When RuP3O9 (P-1) is calculated with r2SCAN, the largest atomic moment is 0.64 μB, the magnetisation is 0.00 T and the lead of parallel spins over the best other order is -3 meV per magnetic atom.
When PdAl3F12 (P-1) is calculated with r2SCAN, the volume is 11.0 Å³ per atom.
When Ba7Ca16CdBr48 (P31m) is calculated with r²SCAN0, the formation energy is -2.39 eV per atom.
We ran HSE06 with spin-orbit coupling on Hg2TlI (Cmcm) and found that its theoretical band gap is 0.27 eV.
When Nb14CrB30 (P6/mmm) (NSP calculation) is calculated with r2SCAN, the volume is 9.1 Å³ per atom.
When the (011) surface of Zr3Ti2Si3 (Fmm2) is calculated with r2SCAN, the surface energy is 1.99 J/m².
We ran r2SCAN on ZrTiRh6 (P63/mmc) and found that its volume is 14.6 Å³ per atom.
When the Zr3TlB5(0001) surface (R-3m) is calculated with r2SCAN, the surface energy is 0.41 J/m².
We ran r²SCAN+rVV10 on Cu4Ir8Te15 (P3m1) and found that its density is 9.96 g/cm³, its energy above competing phases is 170 meV/atom, its cohesive energy is 4.37 eV/atom and its states at Fermi level is 0.39 per eV per atom.
When the Li3In3SiTe4Se4(1 0 0) surface (Pc) is calculated with r²SCAN+rVV10, the surface energy is 0.44 J/m².
We ran a hybrid's calculation of manganese's light (HSE06 ΔSCF on r²SCAN+U's structure, scaled to measurement) on Mg13Zn7Sb4O28F4 (I-42m) (ion: Mn2+, site: Mg) and found that its energy of Mn²⁺'s emission is 2.61 eV.
We ran HSE06 on HfSnS3 (Pnma) and found that its theoretical least direct gap is 1.83 eV.
We ran RPBE on the orthorhombic PdGe(0 1 1) surface (slab: large) and found that its adsorption energy of H by RPBE is 0.03 eV, its adsorption energy of CO by RPBE is -0.27 eV and its adsorption energy of H less that of CO by RPBE is 0.30 eV.
When TaFe3 (P63/mmc) is calculated with r2SCAN, the volume is 13.0 Å³ per atom.
We ran HSEsol on Cu2ZnSnTeSe3 (Cm) and found that its formation energy is -0.46 eV per atom.
When NiW2O6 (P42/mnm) is calculated with r2SCAN, the density is 9.03 g/cm³, the energy above competing phases is 53 meV/atom and the cohesive energy is 6.20 eV/atom.
When interstitial Li in Nb2Mo2O11 (P-1) is calculated with r2SCAN, the volume that one added Li atom takes up is 1.8 Å³ and the change of the cell's net moment with one Li atom added is 0.95 μB.
We ran r²SCAN+rVV10 on Zn23SiSe18S6 (Cm) and found that its density is 4.98 g/cm³, its energy above competing phases is 52 meV/atom and its cohesive energy is 3.10 eV/atom.
We ran HSE06 on Ti8Sn15TeO48 (P1) and found that its formation energy is -2.12 eV per atom.
We ran r2SCAN on the SrZr(BO3)2(0001) surface (R-3) and found that its ionization potential is 4.73 eV.
We ran r2SCAN on MnPd15AsS15 (P1) (remark: the magnetic order is undecided) and found that its largest atomic moment is 3.78 μB, its magnetisation is 0.08 T and its lead of parallel spins over the best other order is -1 meV per magnetic atom.
When Ba2NdN2 (Immm) is calculated with r²SCAN+rVV10, the formation energy is -0.81 eV per atom.
When Ba2BiInS5 (Pnma) is calculated with r²SCAN+rVV10, the shear modulus is 19 GPa and the Young's modulus is 48 GPa.
We ran r2SCAN on the Ca2BeSb2(0 0 1) surface (I-42d) (remark: may be polar) and found that its surface energy is 0.84 J/m².